First-principles data

When wurtzite magnesium monoxide (-2.4% [1-100] uniaxial strain, lateral dimensions fixed) is calculated with rigid-ion Morse (force field) (remark: without LO-TO splitting), the highest zone-center phonon is 630 cm⁻¹. When unstrained MgO (rocksalt, Fm-3m) is measured, the highest zone-centre phonon is 396 cm⁻¹ (single crystal, 300 K, infrared spectroscopic ellipsometry).
When AlInB2As4 (R3m) is calculated with PET-MAD-S 1.6 (machine-learned potential) (remark: without LO-TO splitting), the highest zone-center phonon is 655 cm⁻¹.
When Al2InSbAs2 (Imm2) is calculated with DFT-PBEsol, the electron effective mass is 0.05 electron masses.
When NiCoMn2Ge2 (P-6m2) (under biaxial strain of -0.5% in the (0001) plane) is calculated with rev-vdW-DF2, the magnetic moment is 0.94 μB per atom.
When B2 thallous bromide (with the lattice vectors of TlCl) is calculated with B3PW91, the calculated band gap is 2.71 eV. As measured, unstrained TlBr (CsCl type, Pm-3m) has a band gap of 2.68 eV (indirect).
We ran PET-OMat-S (machine-learned potential) on CoCdCr4O8 (F-43m) (remark: not the ground state) and found that its volume is 11.5 Å³ per atom.
We ran PET-OMat-S (machine-learned potential) on Ga3Nb2Hf3 (P6_3/mcm) and found that its volume is 18.7 Å³ per atom. In the lab, it shows a volume of 18.30 Å³/atom (diffraction).
We ran DFT-PBEsol on TiPdPt2Si3Ge (Pm) (-2.25% uniaxial strain along [001], other dimensions held) and found that its mean distance to the nearest neighbour is 2.442 Å, its shortest distance from Pd to its first shell of neighbours is 2.411 Å and its longest distance from Pd to its first shell of neighbours is 3.001 Å.